First-principles data

According to DSH, CsRbPb₂Br₆ (space group Pmn2₁, no. 31) has a computed band gap of 4.60 eV. At the HSE level, CaSb2SnO6 (space group R3) (+1.5% shear strain between [1-100] and [0001]) (remark: doubtful: the k-points may have missed a band edge, or a crossing of bands) shows a computed band gap of 4.34 eV. According to HSE, fluorite-type SrCl₂ (space group Fm3̄m, no. 225) has a computed band gap of 6.75 eV. In the lab, it shows a band gap of 7.5 eV (Cl K and L2). At the r2SCAN0 level, Ni₂SiO₄ spinel (+3% isotropic strain within the (111) plane) shows a computed band gap of 6.04 eV. According to B3PW91, MgZrIrIn (space group F4̄3m, no. 216) has a computed band gap of 1.59 eV. According to HSE, NaAgMgSnS4 (space group I-4) has a computed band gap of 2.31 eV. According to WC, Mg2NbRh4In (space group P4/mmm) has a computed band gap of 0.00 eV. According to HSE, Ca₂AuO₂Br (space group R3̄m, no. 166) (-4.5% isotropic strain within the (0001) plane) has a computed band gap of 3.88 eV. At the PBEsol+DMFT level, YNi2Si2 (space group I4/mmm) shows a computed band gap of 0.00 eV. At the r²SCAN level, Sr₉Te₂Se (space group C2/m, no. 12) (lattice fixed to that of Ba₉Te₂Se) shows a computed band gap of 0.00 eV. At the r2SCAN+rVV10 level, Sn₂MoS₂Se₄ (space group P3̄m1, no. 164) shows a computed band gap of 0.00 eV. According to HSE, beta-WSi₂ (uniaxially strained by +0.8% along [112̄0]) has a computed band gap of 0.36 eV. Experiment gives WSi2 (hexagonal, P6222) a band gap of 0.4 eV (film, thermal gap from intrinsic region above 800 K, metastable phase, sheet resistivity vs temperature).